Fe3NiB4 in Pm by DFT (PBEsol) → formation enthalpy -0.43 eV per atom
ScInN2 in P4/mmm by DFT (PBE) → stiffness matrix element C33 280.5 GPa, stiffness matrix element C44 127.2 GPa
orthorhombic Ti2N2FBr in No. 25 by PBE+D3(BJ) → formation enthalpy -1.84 eV per atom
α-Zr2N2S by r2SCAN meta-GGA → frequency of the lowest Γ-point optical mode (negative values denote imaginary frequencies) 163.3 cm⁻¹
monoclinic tin oxide Sn5O6 in No. 14, +1.2% uniaxial strain along [001] by rev-vdW-DF2 → V/N 18.0 Å³/atom
α-NbPd3 by PET-OMat-S (machine-learned potential) → V/N 15.7 Å³/atom [expt.: volume 15.01 Å³/atom (diffraction)]
rhombohedral Sn3SiO8 in No. 148, +2% uniaxial strain along [11-20] by DFT (PBE) → V/N 10.5 Å³/atom
monoclinic tantalum niobium phosphide TaNbP2 in No. 7, -3% biaxial strain in the (001) plane by DFT (PBEsol) → calculated E_gap 0.00 eV
rhombohedral Ge2SiN4 in No. 160 by DFT (PBEsol) → cell length a 5.710 Å, cell parameter along the c axis 13.97 Å, mass density 5.793 g/cm^3, mean nearest-neighbor separation 1.867 Å, shortest Ge–X distance (X in the first shell) 1.856 Å, maximum distance from Ge to its first-shell neighbors 2.005 Å
cementite-type Pd3P, +0.8% uniaxial strain along [010] by r2SCAN meta-GGA → cell length a 5.968 Å, lattice constant b 7.543 Å, cell parameter along the c axis 5.238 Å, mass density 9.867 g/cm^3, mean nearest-neighbor separation 2.319 Å, shortest Pd–X distance (X in the first shell) 2.308 Å [expt.: Pd3P (Pnma): a = 5.971, b = 7.445, c = 5.166 Å (diffraction, on the paper's own axes); unstrained Pd3P (Pnma): density 10.275 g/cm³ (x-ray)]
triclinic rubidium thallium vanadium fluoride Rb2TlVF6 in No. 2 by PBE+U → total magnetic moment per atom 0.20 Bohr magnetons per atom
MoSSe, sheet, -0.75% uniaxial strain in its plane, at right angles to a shortest lattice vector by r2SCAN+rVV10 (remark: doubtful) → ionization potential 6.21 eV